DFT results

ZrSi2 (Cmcm), (110) surface, outer planes as cut: Si/Si/Zr/Zr at depths of 0.0/0.7/1.2/2.0 Å, axes: 3.7 × 14.8 × 3.7 Å; optB88-vdW//rev-vdW-DF2 (remark: not checked against measurements); WF 5.0 eV; vs measured: ZrSi2 (Cmcm): work function 3.8 eV (298 K)
Ru (ruthenium) (P63/mmc), (6-1-50)-oriented surface, unreconstructed, terrace ending in a close pair of planes, vicinal to (10-10), lowest-energy edge termination in PBEsol, whose least coordinated atom is Ru with 7 neighbours; PBEsol (remark: not checked against measurements); WF 4.8 eV; vs measured: Ru (hcp, P63/mmc): work function 4.52 eV (photoelectric)
NiSi (nickel monosilicide) (Pnma), (100)-oriented surface, outer planes as cut: Si/Si/Ni/Ni at depths of 0.0/0.7/1.6/1.7 Å, axes: 5.2 × 3.4 × 5.6 Å; optB88-vdW//rev-vdW-DF2 (remark: not checked against measurements); WF 5.2 eV; vs measured: NiSi (Pnma): work function 4.82 eV
MoSi2 (molybdenum disilicide), (4 3 -1) face, C11b structure, unreconstructed, vicinal to (110), lowest-energy edge termination in PBEsol at midway chemical potentials, whose least coordinated atom is Si with 5 neighbours, stoichiometric; RPBE on rescaled PBEsol geometries (remark: not checked against measurements); WF 4.1 eV
Ir (iridium) (Fm-3m), (465)-oriented surface, unreconstructed, vicinal to (111); PBEsol (remark: not checked against measurements); WF 5.4 eV; vs measured: Ir (fcc (A1), Fm-3m): work function 5.4 eV
TiN (titanium nitride) (Fm-3m), (3 -1 1) face, unreconstructed, vicinal to (100), lowest-energy edge termination in PBEsol at midway chemical potentials, whose least coordinated atom is N with 3 neighbours, with 0.5 more N atoms per period than the crystal and its terraces would have; r2SCAN+rVV10 on rescaled PBEsol geometries (remark: not checked against measurements); WF 4.5 eV
RuSi (ruthenium monosilicide) (Pm-3m), (100)-oriented surface, 17.5 Å slab, relaxed in the 1×1 cell, cut between atomic planes 1.46 Å apart, with Ru outermost on one side and Si on the other; r2SCAN (remark: r2SCAN probably overstates the clean faces' magnetism); WF (on the side cut with Ru outermost) 4.2 eV; WF (on the side cut with Si outermost) 5.3 eV
NbAl3 (niobium trialuminide) (I4/mmm), (103)-oriented surface, outer planes as cut: Al/Nb/Al/Al at depths of 0.0/0.6/1.2/1.7 Å, axes: 3.8 × 3.8 × 8.6 Å; optB88-vdW//rev-vdW-DF2 (remark: not checked against measurements); WF 4.5 eV
Pt-alloyed Mo(110), with a top-layer Pt fraction of 0.25; RPBE (remark: the added element's arrangement is assumed); WF 4.5 eV
Rh (rhodium) (Fm-3m), cleavage along a (111) plane doped with Ge at Rh sites, 4.0 Ge per nm² or 1 per 4 primitive cells of the plane, neutral cell, cut between atomic planes 2.19 Å apart, with Ge on the relaxed surface after cleaving; r2SCAN; WF (of the face with Ge) 4.9 eV
Rh2Si (Pnma), (101)-oriented surface, outer planes as cut: Rh/Si/Rh/Rh at depths of 0.0/0.2/0.6/1.4 Å, axes: 5.5 × 3.9 × 7.4 Å; r2SCAN+rVV10//rev-vdW-DF2 (remark: not checked against measurements); WF 4.5 eV
IrSi (Pnma), (201) surface, outer planes as cut: IrSi/IrSi/Ir/Si at depths of 0.0/1.0/1.2/1.6 Å, axes: 5.6 × 3.3 × 6.3 Å; RPBE//rev-vdW-DF2 (remark: not checked against measurements); WF 4.8 eV; vs measured: IrSi (Pnma): work function 5.08 eV (photoemission in UHV)